## rhombohedral Ga₄InAs₂Sb₃ (R3m, no. 160), [0001] axis strained uniaxially by +1.5%
PET-OMat-S (machine-learned potential) results
average volume per atom: 29.0 Å^3/atom

## Cr3Si-type trimolybdenum silicide
TM results
average volume per atom: 14.5 Å^3/atom
experiment: volume = 14.64 Å³/atom (diffraction)

## tetragonal NaAgGa₂Te₄ (sodium silver gallium telluride) (I-4, no. 82), (001) biaxial strain, ε = -0.75%
WC results
average volume per atom: 31.6 Å^3/atom

## monoclinic Hg₄SSe₃ (Cm, no. 8)
LDA results
average volume per atom: 27.9 Å^3/atom

## tetragonal Cs₂SCl₄Br₂ (I4/mmm, no. 139)
PBEsol results
average volume per atom: 30.4 Å^3/atom

## monoclinic LaYTa₂O₈ (lanthanum yttrium tantalum oxide) (P2, no. 3)
PBEsol results
average volume per atom: 12.8 Å^3/atom

## monoclinic zirconium triselenide (P2₁/m, no. 11)
GFN1-xTB (tight binding) results
average volume per atom: 22.0 Å^3/atom
experiment: volume = 23.74 Å³/atom (diffraction)

## tetragonal zinc aluminum selenide (I-42m, no. 121)
MS1 results
average volume per atom: 24.4 Å^3/atom
experiment: ZnAl2Se4 (I-4): volume = 23.58 Å³/atom (diffraction)

## tetragonal SrHN (I4mm, no. 107)
SCAN results
average volume per atom: 14.3 Å^3/atom

## orthorhombic intermetallic Ag₄Zn₂InGa (Cmmm, no. 65), [001] axis strained uniaxially by +0.75%
PBEsol results
average volume per atom: 16.6 Å^3/atom

## cubic intermetallic Nb₃Pd (Pm-3n, no. 223)
PBEsol results
average volume per atom: 16.9 Å^3/atom

## rhombohedral Fr₄ZnSb₂ (francium zinc antimonide) (R-3m, no. 166)
rVV10 results
average volume per atom: 54.3 Å^3/atom

## hexagonal intermetallic Co₄PtNi (P6/mmm, no. 191), under 12 GPa pressure
r2SCAN results
average volume per atom: 11.2 Å^3/atom

## rhombohedral NiPtO₃ (nickel platinum oxide) (R-3, no. 148)
r2SCAN results
average volume per atom: 10.5 Å^3/atom

## trigonal AlGa₂PAs₂ (P3m1, no. 156)
PET-OMat-S (machine-learned potential) results
average volume per atom: 22.7 Å^3/atom

## tetragonal intermetallic Ti₃Ir₂Pt (P4/mmm, no. 123), (001) biaxial strain, ε = +1.2%
r2SCAN results
average volume per atom: 15.2 Å^3/atom

## SnHfO3 (P21/m)
PET-OMAD-S (machine-learned potential) results
average volume per atom: 14.2 Å^3/atom

## cubic LiCu₃TiS₄ (lithium copper titanium sulfide) (P-43m, no. 215)
rev-vdW-DF2 results
average volume per atom: 18.4 Å^3/atom

## HfTaNb (P3m1)
PET-OMat-S (machine-learned potential) results
average volume per atom: 19.5 Å^3/atom

## TiZrS3Se (Cm)
r2SCAN+rVV10 results
average volume per atom: 21.8 Å^3/atom

## orthorhombic red copper oxide (Cmcm, no. 63)
r2SCAN results
average volume per atom: 13.1 Å^3/atom
experiment: Cu2O (Pn-3m): volume = 12.96 Å³/atom (diffraction)

## cubic BST 50/50 (Fm-3m, no. 225)
r2SCAN+D3(BJ)-ATM results
average volume per atom: 12.3 Å^3/atom

## tetragonal SiGe₉ (I-4m2, no. 119)
optPBE-vdW results
average volume per atom: 23.7 Å^3/atom

## tetragonal barium zirconium oxide (I4/mcm, no. 140)
r2SCAN results
average volume per atom: 14.9 Å^3/atom
experiment: BaZrO3 (Pm-3m): volume = 14.73 Å³/atom (diffraction)